crystal, symmetry, case, method, remark, highest zone-center phonon frequency [cm-1], observed
rhombohedral RbZn2BO3Cl2, #155, pressure: 6 GPa, DFT-r2SCAN, without LO-TO splitting, 1293, -
orthorhombic Cu3TaSe2Te2, #35, -, DFT-PBEsol, without LO-TO splitting, 274, -
B2 IrAl, -, -2.25% strain applied along the [001] axis, DFT-r2SCAN, without LO-TO splitting, 301, -
rhombohedral CsSr2O6I, #148, -, r2SCAN+D4, without LO-TO splitting, 719, -
orthorhombic VNO2F6, #65, pressure: 2 GPa, vdW-DF2, without LO-TO splitting, 2192, -
orthorhombic ordered Si0.5Ge0.125Sn0.375, #25, "+1.6% biaxial strain in (010), no Poisson relaxation", MACE-MPA-0 (machine-learned potential), without LO-TO splitting, 360, -
orthorhombic ordered KTa0.5Nb0.5O3, #44, -, DFT-r2SCAN, without LO-TO splitting, 914, -
tetragonal Zn2SnPbSb4, #82, -, DFT-PBEsol, without LO-TO splitting, 201, -
orthorhombic ZrV3C4, #25, with the lattice vectors of TiV3C4, GFN1-xTB (tight binding), without LO-TO splitting, 803, -
trigonal Ga4In2PSb5, #156, (11-20)-plane biaxial strain: +1.2%, MACE-MPA-0 (machine-learned potential), without LO-TO splitting, 321, -
monoclinic PtCo4Pd, #10, with the lattice vectors of MnCo4Pd, DFT-r2SCAN, without LO-TO splitting, 308, -
cubic PdZn2, #225, with the lattice vectors of PdAl2, DFT-r2SCAN, without LO-TO splitting, 179, -
tetragonal FrNa2AsSe4, #121, -, DFT (LDA), without LO-TO splitting, 289, -
In2GaAlAs3P, Cm, -, DFT-PBEsol, without LO-TO splitting, 348, -
tetragonal Ti2MoSi, #131, -, DFT-PBEsol, without LO-TO splitting, 332, -
orthorhombic LaTaO4, -, (100)-plane biaxial strain: -3%, DFT-PBEsol, without LO-TO splitting, 841, "unstrained LaTaO4 (P21/c): highest zone-centre phonon = 832 cm⁻¹ (polycrystal, 97.5% dense, infrared reflectivity fit)"
cubic MgHfPtZn, #216, pressure: 5 GPa, DFT-PBEsol, without LO-TO splitting, 290, -
beta-PbO2, P42/mnm, +0.75% uniaxial strain along [100], SOGGA, without LO-TO splitting, 619, unstrained PbO2 (P42/mnm): highest zone-centre phonon = 653 cm⁻¹ (Raman)
M-YTaO4, -, +2% strain applied along the [100] axis, PBE0, without LO-TO splitting, 825, "unstrained YTaO4 (C2/c): highest zone-centre phonon = 825 cm⁻¹ (powder, Raman at room temperature)"
cubic NbW, #227, -3% strain applied along the [001] axis, DFT-HSE06, without LO-TO splitting, 264, -
MnRu2Bi, Fm-3m, -, DFT-HSE06, without LO-TO splitting, 221, -
hexagonal MoPt5, #189, -, DFT-PBEsol, without LO-TO splitting, 191, -
SrO, P42/mnm, -, DFT-r2SCAN, without LO-TO splitting, 439, SrO (Fm-3m): highest zone-centre phonon = 227 cm⁻¹ (infrared dielectric response)
orthorhombic ordered Cd0.5Hg0.5S0.25Se0.25Te0.5, #35, -, DFT-PBEsol, without LO-TO splitting, 247, -
CuAg, P-6m2, on the lattice of PdAg, SevenNet-0 (machine-learned potential), without LO-TO splitting, 157, -
tetragonal BaNi2Ge2O7, #139, -, rigid-ion Morse (force field), not the ground state; without LO-TO splitting, 737, -
Ca2Co3Au, R-3m, -1% biaxial strain in the (10-10) plane, DFT-r2SCAN, without LO-TO splitting, 240, -
trigonal InGeCrF6, #143, -1.5% strain applied along the [11-20] axis, r2SCAN+rVV10, doubtful; without LO-TO splitting, 579, -
Pb7Si3C4, R3m, -, DFT-PBEsol, without LO-TO splitting, 1438, -
monoclinic ordered Ti2Mo0.5W0.5Al3, #12, "uniaxially strained by +1.6% along [010], zero transverse strain", DFT-PBEsol, without LO-TO splitting, 360, -
hexagonal YTlSe2, #194, (0001)-plane biaxial strain: -2%, DFT-r2SCAN, without LO-TO splitting, 240, -
monoclinic Al6AsPS4, #12, -, DFT-r2SCAN, without LO-TO splitting, 360, -